DFT results

Compound & Symmetry & Method & Result & expt. \\
\hline
Sr2CuRh3O8 & Cm & DFT-r2SCAN & theoretical lowest direct bandgap 0.30 eV & - \\
NbMn$_2$Ni$_9$ & #123 & DFT-r2SCAN & density of states at the Fermi level 0.52 per eV per atom & - \\
SrAg4Zn2 & I4/mmm & DFT-r2SCAN & unscreened free-electron (Drude) plasma energy 5.57 eV; minimum unscreened ħω_p over polarizations 5.45 eV; ħω of the lowest plasmon 7.22 eV; LSPR quality factor −ε′/ε″ (λ = 633 nm) 1.2; absorptance averaged over the solar spectrum in the opaque limit 25 %; daylight transmission at 10 nm thickness 30 % & - \\
Sr$_4$Pd$_3$Ga & #25 & DFT-r2SCAN & bulk modulus 37 GPa & - \\
TaCoRu & #194 & DFT-r2SCAN & main component V$_{zz}$ of the EFG tensor at Ta 10.4 ×10²¹ V/m²; Ta quadrupolar asymmetry parameter η$_Q$ 0.00; size of the Ta NMR quadrupolar coupling C$_Q$ 800 MHz; Ta NQR frequency ν$_{NQR}$ (highest line) 171 MHz; main component V$_{zz}$ of the EFG tensor at Co 7.72 ×10²¹ V/m²; Co quadrupolar asymmetry parameter η$_Q$ 0.00 & - \\
TiPdGe & #186 & DFT-r2SCAN & V/N 16 Å³/atom & TiPdGe (P-62m): volume 15.52 Å³/atom (293 K, diffraction) \\
W$_4$MoCr & #123 & DFT-r2SCAN & maximum ρλ over the transport axes 8.88 ×10⁻¹⁶ Ω m² & - \\
La$_3$Ni$_2$Sn$_2$ & #71 & DFT-r2SCAN & unscreened free-electron (Drude) plasma energy 2.03 eV; minimum unscreened ħω_p over polarizations 1.42 eV; ħω of the lowest plasmon 12.30 eV; absorptance averaged over the solar spectrum in the opaque limit 49 %; daylight transmission at 10 nm thickness 31 %; spectral width of the indefinite-permittivity range 0.00 eV & - \\
CsGd(SeO$_4$)$_2$ & #147 & r2SCAN with spin–orbit coupling & spin-only saturation magnetization μ₀M_s 0.35 T & - \\
LaRuSbO & P4/nmm & DFT-r2SCAN & wavelength of the dip in R(λ) 520 nm; reflectivity at the dip 31 % & - \\
MgTiAgAu & #216 & DFT-r2SCAN & density of states at the Fermi level 0.56 per eV per atom & - \\
MgAg2Ga3 & Cmmm & DFT-r2SCAN & number of electrons in occupied 4d states per Ag atom 9.8; barycentre of the filled part of the Ag 4d band referenced to the Fermi energy -5.58 eV; number of electrons in occupied 4s states per Ga atom 1.4; barycentre of the filled part of the Ga 4s band referenced to the Fermi energy -5.98 eV; number of electrons in occupied 4p states per Ga atom 2.3; barycentre of the filled part of the Ga 4p band referenced to the Fermi energy -3.88 eV & - \\